{"compound": "triclinic CaMg₃Bi₂N₆", "space_group": "P1", "method": "HISS+SOC", "computed minimum vertical band gap [eV]": 2.281}
{"compound": "orthorhombic Al₂PAsO₈", "space_group": "Cmmm", "system": "+1.2% shear strain between [001] and [100]", "method": "DD-r2SCANH", "computed band-gap energy [eV]": 5.73}
{"compound": "orthorhombic B₄AlSb₃As₂", "space_group": "Imm2", "system": "+0.75% uniaxial strain along [001]", "method": "AM05", "DOS within ~0.2 eV of E_F [states/eV per atom]": 0.078}
{"compound": "trigonal Co₂AgAl", "space_group": "P3m1", "system": "+1% uniaxial strain along [1-100]", "method": "SevenNet-l3i5 (machine-learned potential)", "strain energy E_s [meV per atom]": 0.412, "uniaxial stress (tension positive) [GPa]": 0.976}
{"compound": "SrLaPt2Ga2", "space_group": "P-3m1", "method": "r2SCAN+SOC", "E_f [eV per atom]": -0.99}
{"compound": "orthorhombic AgCu₃Al₄", "space_group": "Cmmm", "method": "DFT-HSE06", "E_f [eV per atom]": -0.11}
{"compound": "B8 aluminium arsenide", "method": "GFN1-xTB (tight binding)", "remark": "doubtful: it relaxed to a cell whose proportions differ from the given one's by over 8%", "volume [Å³/atom]": 16.7, "lab value": "AlAs (F-43m): volume = 22.67 Å³/atom (diffraction)"}
{"compound": "orthorhombic Cu₂GeSe₂Te", "space_group": "Imm2", "method": "r2SCAN+SOC", "DOS within ~0.2 eV of E_F [states/eV per atom]": 0.049}
{"compound": "InGa3SbAs3", "space_group": "Pm", "method": "DFT-r2SCAN", "average distance d_avg from As to the 4 nearest atoms [angstrom]": 2.523, "average distance d_avg from Sb to the 4 nearest atoms [angstrom]": 2.653}
{"compound": "tetragonal WPd₂In", "space_group": "P4/mmm", "method": "DFT-r2SCAN", "E_f [eV per atom]": -0.10}
{"compound": "Ti3TaRu4", "space_group": "P4/mmm", "method": "DFT-HSE06", "computed band-gap energy [eV]": 0.00}
{"compound": "cubic germanium(IV) fluoride", "space_group": "I-43m", "system": "at 2 GPa", "method": "MACE-MPA-0+D3(BJ) (machine-learned potential)", "remark": "without LO-TO splitting", "highest-frequency Γ mode without LO–TO splitting [cm⁻¹]": 687}
{"compound": "Hf2MnRh", "space_group": "P4/mmm", "system": "-0.8% uniaxial strain along [110]", "method": "DFT-PBEsol", "volume [Å³/atom]": 15.9}
{"compound": "tetragonal Ir₅Al₄Ge", "space_group": "P4/mmm", "system": "-2% uniaxial strain along [110]", "method": "DFT-HSE06", "DOS within ~0.2 eV of E_F [states/eV per atom]": 0.183, "uniaxial stress (tension positive) [GPa]": -6.201}
{"compound": "rhombohedral NaIrS₂", "space_group": "R3m", "method": "PET-MAD-S 1.6 (machine-learned potential)", "bulk modulus [GPa]": 73}
{"compound": "TaNb3AsP3", "space_group": "Pmm2", "method": "PET-OMat-S (machine-learned potential)", "E_f [eV per atom]": -0.88}